{"compound": "rocksalt SrPo(001)", "system": "13.5-Å-thick slab", "method": "PBEsol", "calculated bandgap [eV]": 1.59}
{"compound": "PtZn3 intermetallic", "space_group": "Pm-3m", "system": "neutral zinc vacancy, 32 atoms per supercell", "method": "LDA", "electronic DOS in a window of about ±0.4 eV centered on the Fermi energy [states/eV per atom]": 0.315}
{"compound": "In6N2P3Sb", "space_group": "Pm", "system": "neutral antisite indium on the phosphorus sublattice (site 1 of 3), 24 atoms per supercell", "method": "HSE06", "electronic DOS in a window of about ±0.4 eV centered on the Fermi energy [states/eV per atom]": 0.202}
{"compound": "delafossite PdCoO2", "space_group": "R-3m", "system": "Be substituting for Co, 1 in 7", "method": "PBEsol", "energy of substitution [eV]": -2.47}
{"compound": "PtAg3", "space_group": "Pm-3m", "system": "Fe substituting for Pt, 1 in 8", "method": "PBEsol", "electronic DOS in a window of about ±0.4 eV centered on the Fermi energy [states/eV per atom]": 0.429, "spin polarization P close to the Fermi level [%]": -31.30, "net spin magnetization integrated over the cell [Bohr magnetons]": 3.235, "highest spin moment of any atom [Bohr magnetons]": 3.207}
{"compound": "MgTe", "space_group": "F-43m", "system": "P substituting for Mg, 1 in 16", "method": "r²SCAN", "calculated widest gap in the density of states around EF [eV]": 0.942, "calculated energy of the lowest unoccupied state relative to the highest occupied state [eV]": 0.942, "observed": "undoped MgTe (zincblende, F-43m): band gap 3.4 eV (direct, low temperature)"}
{"compound": "B6PAs3Sb2", "space_group": "P3m1", "system": "neutral phosphorus vacancy, 48 atoms per supercell", "method": "DD-r2SCANH", "remark": "doubtful: the cell, or its vacuum, may be too small for this result", "calculated widest gap in the density of states around EF [eV]": 0.847, "calculated energy of the lowest unoccupied state relative to the highest occupied state [eV]": 0.847, "highest spin moment of any atom [Bohr magnetons]": 0.417}
{"compound": "Y3PdZn3Si2", "space_group": "P31m", "system": "neutral Y vacancy, 27-atom cell", "method": "r²SCAN", "average outward displacement of the defect's nearest neighbors [angstrom]": -0.036, "displacement d_max of the most displaced host atom [angstrom]": 0.084}
{"compound": "CaYO2Cl", "space_group": "C2/m", "system": "(010) surface, 7.9 Å film", "method": "SevenNet-l3i5 (machine-learned potential)", "γ_surf [J/m2]": 0.70}
{"compound": "Sr2IrCd2 intermetallic", "space_group": "C2/m", "method": "PBEsol", "formation energy from the elements [eV atom⁻¹]": -0.22}
{"compound": "PtCu6 intermetallic", "space_group": "R-3m", "method": "PET-MAD-S 1.6 (machine-learned potential)", "mean atomic volume [Å3/atom]": 12.2}
{"compound": "Ca4IrO6", "space_group": "R-3c", "method": "TM", "highest spin moment of any atom [Bohr magnetons]": 0.594, "observed": "ordered moment 0.42 μB (for Ir, taking the moments' arrangement from a calculation, at 4 K, by neutron diffraction, on a powder)"}
{"compound": "Nb2MoVS8 (niobium molybdenum vanadium sulfide)", "space_group": "P-6m2", "method": "r2SCAN+D3(BJ)", "lattice constant a [angstrom]": 3.257, "lattice constant c [angstrom]": 24.37}
{"compound": "SrIn6Ga2 intermetallic", "space_group": "P4/mmm", "system": "germanium on the gallium site, 1 out of 8", "method": "PET-MAD-S 1.6 (machine-learned potential)", "energy of substitution [eV]": 0.17}
{"compound": "H4CdCN2OCl2", "space_group": "P-1", "method": "DD-RSH-CAM", "calculated widest gap in the density of states around EF [eV]": 7.346, "calculated energy of the lowest unoccupied state relative to the highest occupied state [eV]": 7.346}
{"compound": "ordered ZnS0.375Se0.5Te0.125", "space_group": "Pm", "system": "neutral native selenium interstitial, 32-atom simulation cell, with respect to the elemental phases", "method": "TM", "remark": "doubtful: it includes the strain energy of another functional's geometry", "energy of formation [eV]": 2.04}